Task: estimate the PBEsol+DMFT result for Cr2Mn (space group Cmcm) (+0.8% biaxial strain in the (010) plane).
Answer: calculated energy band gap 0.00 eV

Task: estimate the WC result for SrGeSe2 (space group Cm).
Answer: calculated energy band gap 1.26 eV

Task: estimate the DFT (r2SCAN) result for W$_{6}$PtAg (space group Pm$\bar{3}$) (lattice fixed to that of Nb$_{6}$PtAg).
Answer: calculated energy band gap 0.00 eV

Task: estimate the hybrid DFT (HSE06) result for paratellurite (tellurium dioxide) (uniaxial strain ε = +2.4% along [100]).
Answer: calculated energy band gap 4.16 eV
In experiments on unstrained TeO2 (α, P41212), the optical gap is 3.75 eV.

Task: estimate the DFT (PBEsol) result for Sr$_{3}$Al$_{2}$O$_{6}$ (tristrontium aluminate) (space group I4/mmm) (at p = 6 GPa).
Answer: calculated energy band gap 2.23 eV
As measured, Sr3Al2O6 (Pa-3) at ambient pressure has a band gap of 6.3 eV.

Task: estimate the DFT (LDA) result for Ta$_{2}$Si (ditantalum silicide) (space group I4/mcm) (uniaxial strain ε = +2.4% along [100]).
Answer: calculated energy band gap 0.00 eV
Experimentally, unstrained Ta2Si (I4/mcm) has a band gap of 0 eV (metallic, no gap).

Task: estimate the sX-LDA result for KAg2RhF6 (space group R-3).
Answer: calculated energy band gap 4.12 eV

Task: estimate the hybrid DFT (HSE06) result for In$_{4}$P$_{2}$AsSb (space group P3m1) (-2% (0001) biaxial strain).
Answer: calculated energy band gap 0.00 eV

Q: What does mTASK give for NaHSe (sodium hydrogen selenide) (space group R3m)?
A: The calculated energy band gap is 4.86 eV.

Q: What does hybrid DFT (HSE06) give for HfTiMoPd (space group F$\bar{4}$3m) (lattice fixed to that of HfTiMoCu)?
A: The calculated energy band gap is 0.00 eV.

Q: What does hybrid DFT (HSE06) give for Zr4ZnSnC2 (space group P-6m2)?
A: The calculated energy band gap is 0.00 eV.

Q: What does MN15 give for NaSnAs (space group P6$_{3}$mc)?
A: The calculated energy band gap is 1.75 eV.
Experiment gives it a band gap of 0.65 eV (powder, diffuse reflectance).

Q: What does PBE0 give for MgZn$_{2}$SSe$_{2}$ (space group Imm2)?
A: The calculated energy band gap is 3.55 eV.

Q: What does hybrid DFT (HSE06) give for MoAl$_{7}$ (space group P2/m)?
A: The calculated energy band gap is 0.00 eV.

Q: What does RS-DDH give for YInSc$_{2}$B$_{2}$N$_{6}$ (space group Cm)?
A: The calculated energy band gap is 1.57 eV.

Q: What does hybrid DFT (HSE06) give for Rb$_{2}$LiBi (space group Cmcm) (-2% (001) biaxial strain)?
A: The calculated energy band gap is 0.86 eV.